Computed values

Formula  Symmetry  Functional  Remark  Result  measured
NaTaO3  R-3  r2SCAN  -  volume 12.8 Å³/atom  NaTaO3 (Pnma): volume 11.74 Å³/atom (diffraction)
Sn in Ag at 500 °C and +0.9 GPa  -  Ours   (LDA)  positive pressure is hydrostatic tension  exchange activation energy 0.517 eV; solute-induced relaxation volume 5.85 Å³; activation energy for solute diffusion 1.59 eV; log10 of the impurity diffusion coefficient in cm² s⁻¹ -12.25  -